## monoclinic TaBiBr8 (No. 10)
PET-OMat-S+D3(BJ) (machine-learned potential) results
volume: 32 Å³ per atom

## tetragonal K2GeSnBr6 (No. 83), pressurized to 4 GPa
DFT-LDA results
volume: 28 Å³ per atom

## hexagonal GaInO3 (No. 194)
DFT (PBEsol) results
volume: 12 Å³ per atom
experiment: volume 11.42 Å³/atom (diffraction)

## orthorhombic TaZrHf2O8 (No. 25), biaxially strained by -1% in the (001) plane
MACE-MPA-0 (machine-learned potential) results
volume: 11 Å³ per atom

## trigonal Zn3CdS3Se (No. 156), biaxially strained by +3% in the (0001) plane
DFT (PBEsol) results
volume: 22 Å³ per atom

## rhombohedral Al2Sc3N5 (No. 166)
DFT (PBEsol) results
volume: 10 Å³ per atom

## tetragonal silver tetrafluoroaurate (No. 140), biaxially strained by +1% in the (001) plane
PET-OMat-S+D3(BJ) (machine-learned potential) results
volume: 15 Å³ per atom
experiment: unstrained AgAuF4 (I4/mcm): volume 15.12 Å³/atom (diffraction)

## orthorhombic AlSc6BiN8 (No. 25)
DFT (PBE) results
volume: 12 Å³ per atom

## cubic Pb3Sn (No. 225)
PET-OMat-S (machine-learned potential) results
volume: 31 Å³ per atom

## tetragonal Sn3Sr2BaO9 (No. 123), uniaxial strain ∥ [110]: +0.8%
PET-OMAD-S (machine-learned potential) results
volume: 14 Å³ per atom

## Cd2SeTe (P2)
Stillinger-Weber (force field) results
volume: 29 Å³ per atom

## WC-type zirconium monosulfide (No. 187)
DFT (PBEsol) results
volume: 17 Å³ per atom
experiment: ZrS (P4/nmm): volume 19.88 Å³/atom (diffraction)

## rhombohedral TiFe2PbO6 (No. 146)
CHGNet 0.3.0 (machine-learned potential) results
volume: 12 Å³ per atom

## orthorhombic Ti2ZrHfS8 (No. 21)
r2SCAN meta-GGA results
volume: 22 Å³ per atom

## ε-iron
BLYP results
remark: doubtful
volume: 11 Å³ per atom
experiment: Fe (Im-3m): volume 11.77 Å³/atom (300 K, diffraction)

## monoclinic Sn2Pd2CuAg3 (No. 6)
DFT (PBEsol) results
volume: 17 Å³ per atom

## orthorhombic VHf2CN2 (No. 44), biaxially strained by -3% in the (010) plane
r2SCAN meta-GGA results
remark: not the ground state; doubtful
volume: 10 Å³ per atom

## rhombohedral RuBiO3 (No. 161)
r2SCAN meta-GGA results
volume: 12 Å³ per atom

## cubic manganese dioxide (No. 225)
PET-OMat-S (machine-learned potential) results
volume: 10 Å³ per atom
experiment: MnO2 (P42/mnm): volume 9.21 Å³/atom (diffraction)

## orthorhombic silica (No. 46), pressurized to 4 GPa
PET-OMAD-S (machine-learned potential) results
volume: 16 Å³ per atom
experiment: SiO2 (P3121) at ambient pressure: volume 12.58 Å³/atom (diffraction)

## KMgBiH6 (P3m1)
DFT (PBEsol) results
volume: 15 Å³ per atom

## monoclinic WNbGe2Si2 (No. 8), biaxially strained by +1% in the (001) plane
DFT (PBEsol) results
volume: 15 Å³ per atom

## monoclinic W7Ta (No. 10), uniaxial strain ∥ [001]: -1.5%
EAM (force field) results
volume: 16 Å³ per atom

## HfRuP (P-62m)
DFT (PBEsol) results
volume: 15 Å³ per atom